Calculated properties

KLiBe<sub>2</sub>Sb<sub>2</sub> (P-3m1) by mBEEF → mean atomic volume 22 A^3/atom
LaY2Cu3O6 (C2/m) by DFT (PBEsol) → ε<sub>s</sub> 12
2H-TaS2 (P63/mmc), +1.5% uniaxial strain along [11-20] by BEEF-vdW → calculated bandgap 0.0 eV
CuSc<sub>2</sub>O (R3m), (0001)-plane biaxial strain: -3% by r2SCAN meta-GGA → density of states N(E) averaged over approximately E<sub>F</sub> ± 0.2 eV 0.715 states/eV per atom, average electron speed at the Fermi level 2.323 10⁵ m/s, E<sub>strained</sub> − E<sub>unstrained</sub> 18.57 meV atom⁻¹, mean in-plane stress σ<sub>∥</sub> (positive = tensile) -7.069 GPa
rutile SnO<sub>2</sub> (P4<sub>2</sub>/mnm), [110] axis strained uniaxially by -4.5% by r2SCAN meta-GGA (remark: without LO-TO splitting) → maximum zone-center phonon frequency (no LO-TO splitting) 829 cm^-1 [experiment: unstrained SnO2 (P42/mnm): highest zone-centre phonon = 781 cm⁻¹ (Raman)]
Ta<sub>2</sub>C (P-31m) by HSE06 hybrid DFT → density of states N(E) averaged over approximately E<sub>F</sub> ± 0.2 eV 0.273 states/eV per atom
LiAgAl<sub>2</sub>Se<sub>4</sub> (I-42m), shear strain of +5.4% between the [110] and [001] directions by DFT (PBEsol) → lowest ω<sub>opt</sub>(Γ) (< 0 if imaginary) 53.61 cm^-1, average ε<sub>∞</sub> 6.121, long-wavelength index of refraction (isotropic average) 2.474
ZrGaAl<sub>2</sub> (I4/mmm) by PET-OMat-S (machine-learned potential) (remark: without LO-TO splitting) → maximum zone-center phonon frequency (no LO-TO splitting) 295 cm^-1
Ga4Al2AsSb5 (P3m1) by r²SCAN+rVV10+SOC → E<sub>form</sub> -0.2 eV per atom
AuTlBr<sub>4</sub> (C2/m) by rVV10 → G<sub>VRH</sub> 5.19 GPa, polycrystalline Young's modulus (Hill) 14.19 GPa, Hill-averaged Poisson ratio 0.366
VPd (Pmma), [100] axis strained uniaxially by +0.75% by AM05 → mean atomic volume 14 A^3/atom
Ca<sub>2</sub>ZnNi<sub>2</sub> (Immm) by HSE06 hybrid DFT (remark: without LO-TO splitting) → maximum zone-center phonon frequency (no LO-TO splitting) 209 cm^-1
Sr2YAgS4 (P2/m) by DFT (PBEsol) → mean atomic volume 23 A^3/atom
Ti3MoRu2 (P4/mmm) by SG4 → density of states N(E) averaged over approximately E<sub>F</sub> ± 0.2 eV 0.676 states/eV per atom
AlIr<sub>2</sub>Sn<sub>2</sub> (P-3m1) by HSE06 hybrid DFT → E<sub>form</sub> -0.5 eV per atom
YZn<sub>2</sub>Al<sub>2</sub> (I4/mmm) by WC (remark: without LO-TO splitting) → maximum zone-center phonon frequency (no LO-TO splitting) 320 cm^-1